Formula	Space group	Case	Method	Result	experimental value
orthorhombic ordered Mg0.5Zn0.5SnO3	Imm2	-	HSE06	mean distance from Mg to its 5 nearest neighbours 2.057 Å	-
Mg4PtCuGe2	P-6m2	-	HSE06	calculated band gap 0.00 eV	-
tetragonal Sr2InO4	I4/mmm	-	v2-sregTM	density of states within about 0.2 eV of the Fermi level 1.008 states/eV per atom	-
tetragonal V2NbNi	P4/mmm	-	LDA	density of states within about 0.2 eV of the Fermi level 1.561 states/eV per atom; mean Fermi velocity 2.243 10⁵ m/s	-
Y5SbAs4	Immm	-	MS-PBEl	density of states within about 0.2 eV of the Fermi level 0.106 states/eV per atom	-
awaruite (Ni3Fe)	-	-	r2SCAN+SOC	net moment 1.31 μB per atom	saturation moment per atom = 1.183 μB (magnetic induction)
PtGe	P213	-	WC	calculated band gap 0.00 eV	PtGe (Pnma): band gap = 0 eV (a metal, no gap)
BaAu4Sb	F-43m	-	PET-OMat-S (machine-learned potential)	energy of formation -0.36 eV per atom	-
monoclinic CsPdBr3	C2/m	biaxially strained by +4.5% in the (100) plane, cell otherwise fixed	HSE06	calculated band gap 2.65 eV	-
Ta2NbN3	Cm	-	r2SCAN+SOC	volume 10.8 Å³ per atom	-
Si-III	-	P = 2 GPa	LDA	lowest optical phonon at the zone centre (negative if imaginary) 147.9 cm⁻¹	-
tetragonal YTiRu2	P4/mmm	-	PBEsol	calculated band gap 0.00 eV	-